Ti2Zn3Rh3 (R-3m, rhombohedral), 1 + 1 superlattice | DFT (r2SCAN) | volume: 14.2 Å³ per atom
Rb2MnCl4 (rubidium tetrachloromanganate(II)) (I4/mmm, tetragonal) | DFT (r2SCAN) (remark: not the ground state) | volume: 29.5 Å³ per atom [observed: volume 29.40 Å³/atom (diffraction)]
BaPdRuSi2 (I-4m2, tetragonal) | DFT (r2SCAN) | volume: 21.0 Å³ per atom
TaVIr2 (P4/mmm, tetragonal), 2 + 2 superlattice | PET-OMat-S (machine-learned potential) | volume: 15.0 Å³ per atom
PdGa (Pm-3m) | DFT (r2SCAN) | volume: 14.6 Å³ per atom [observed: PdGa (P213): volume 14.68 Å³/atom (295 K, diffraction)]
Li2TaNbO4 (P-6m2, hexagonal), 1 + 1 superlattice | hybrid DFT (HSE06) | volume: 9.4 Å³ per atom
AlSe (aluminum monoselenide) (I4/mmm, tetragonal) | DFT (r2SCAN) | volume: 20.1 Å³ per atom
wurtzite MgS (P63mc) | HISS | volume: 22.5 Å³ per atom [observed: MgS (Fm-3m): volume 17.61 Å³/atom (diffraction)]
Mo6AlPt (P-4m2, tetragonal), 2 + 2 superlattice | PET-MAD-S 1.6 (machine-learned potential) | volume: 15.3 Å³ per atom
Co2PtNi3 (Amm2, orthorhombic) | SevenNet-0 (machine-learned potential) | volume: 11.7 Å³ per atom
ZrTa3AlSn (Aem2), 1 + 1 superlattice | SevenNet-0 (machine-learned potential) | volume: 19.5 Å³ per atom
Ba3SrCa4Sn2Si2 (P1, triclinic), 2 + 2 superlattice | PET-OMat-S (machine-learned potential) | volume: 35.0 Å³ per atom
GaBiS (C2/m, monoclinic) | r²SCAN+D3(BJ) | volume: 27.0 Å³ per atom
Cr2TiTe2Se2 (P21/m, monoclinic), 2 + 2 superlattice | DFT-PBEsol | volume: 20.9 Å³ per atom
GdLuTi4Ir4 (P4/nmm, tetragonal), 2 + 2 superlattice | DFT-PBEsol | volume: 18.7 Å³ per atom
NiSnBi2 (P3m1, trigonal) | DFT-PBEsol | volume: 30.2 Å³ per atom
Cr3Au (Pm-3n) | SevenNet-0 (machine-learned potential) | volume: 13.6 Å³ per atom
MgCo2Zn3Sn2 (P3m1, trigonal) | DFT-PBEsol | volume: 15.8 Å³ per atom
Pt4CuAuIn2 (P4/nmm), 2 + 2 superlattice | SevenNet-l3i5 (machine-learned potential) | volume: 16.6 Å³ per atom
TaFeNi2 (P4/mmm, tetragonal) | DFT (LDA) | volume: 11.5 Å³ per atom
GdTaO4 (gadolinium tantalate) (P2/c, monoclinic) | DFT-PBEsol | volume: 12.5 Å³ per atom [observed: volume 12.61 Å³/atom (diffraction)]
L12 Pt3Sn (Pm-3m, cubic) | DFT-PBEsol | volume: 16.1 Å³ per atom [observed: volume 16.00 Å³/atom (diffraction)]
Hf4ZnSn (P4/mmm, tetragonal), 1 + 1 superlattice | DFT (LDA) | volume: 19.6 Å³ per atom
HfZrSn2S8 (P21/m, monoclinic), 2 + 2 superlattice | r²SCAN+D3(BJ) | volume: 22.9 Å³ per atom
TaNbPt (Fmmm, orthorhombic) | DFT-PBEsol | volume: 17.3 Å³ per atom
HfTiCr4 (F-43m, cubic), 1 + 1 superlattice | r²SCAN+rVV10 | volume: 13.8 Å³ per atom
Ti2TaMoCu2 (P21/m, monoclinic), 2 + 2 superlattice | r²SCAN+SOC | volume: 15.0 Å³ per atom
YLu (P-6m2, hexagonal), 3 + 3 superlattice | DFT-PBEsol | volume: 29.4 Å³ per atom
Ba2TaNbO6 (Pmma, orthorhombic), 2 + 2 superlattice | BEEF-vdW | volume: 14.1 Å³ per atom
CuPt-type InGaAs2 | CHGNet 0.3.0 (machine-learned potential) | volume: 26.6 Å³ per atom
TiCr2 (Fd-3m) | DFT-PBEsol | volume: 13.0 Å³ per atom [observed: TiCr2 (P63/mmc): volume 14.05 Å³/atom (diffraction)]
HfCuGa (P63/mmc, hexagonal) | DFT (LDA) | volume: 15.3 Å³ per atom